Calculated properties

DFT-r2SCAN run on TaBiO4 (P-1, No. 2) finished: cell volume per atom = 13.6 Å³/atom; vs measured: TaBiO4 (Pnna): volume 13.72 Å³/atom (diffraction)
DFT-r2SCAN run on AuPt4U (F-43m, No. 216) finished: cell volume per atom = 17.9 Å³/atom
r2SCAN+rVV10 run on Cu3CsS2 (P-3m1, No. 164) finished: cell volume per atom = 26.2 Å³/atom
DFT-r2SCAN run on ZnPdP (Pnma, No. 62) finished: cell volume per atom = 15.2 Å³/atom